{"formula": "ordered Sn0.25Si0.75", "sg": "R3m, #160", "case": "(0001) biaxial strain, ε = +0.8%", "xc": "SevenNet-l3i5 (machine-learned potential)", "volume per atom [Å³/atom]": 24.2}
{"formula": "Ta3Nb3MoW2Mn3", "sg": "Imm2, #44", "xc": "MACE-MPA-0 (machine-learned potential)", "volume per atom [Å³/atom]": 15.9}
{"formula": "ordered Sn0.5Ge0.5O2", "sg": "P2_1/c, #14", "xc": "SOGGA", "volume per atom [Å³/atom]": 9.8}
{"formula": "CsCl-type RhAl", "case": "(111) biaxial strain, ε = -1%", "xc": "optPBE-vdW", "volume per atom [Å³/atom]": 13.4}
{"formula": "Ti2Si", "sg": "P4/nmm, #129", "xc": "DFT-PBEsol", "volume per atom [Å³/atom]": 15.3}
{"formula": "ordered In0.75Ga0.25As0.75Sb0.25", "sg": "Pm, #6", "xc": "SOGGA", "volume per atom [Å³/atom]": 28.0}
{"formula": "Sc3AsS2Se4", "sg": "Cm, #8", "case": "uniaxial strain ∥ [010]: +1.5%", "xc": "r²SCAN+D3(BJ)", "volume per atom [Å³/atom]": 22.9}
{"formula": "BaTe", "sg": "Pm-3m", "case": "at 3 GPa", "experimental value": "BaTe (Fm-3m) at ambient pressure: volume 42.62 Å³/atom (diffraction)", "xc": "r²SCAN+D3(BJ)", "volume per atom [Å³/atom]": 35.0}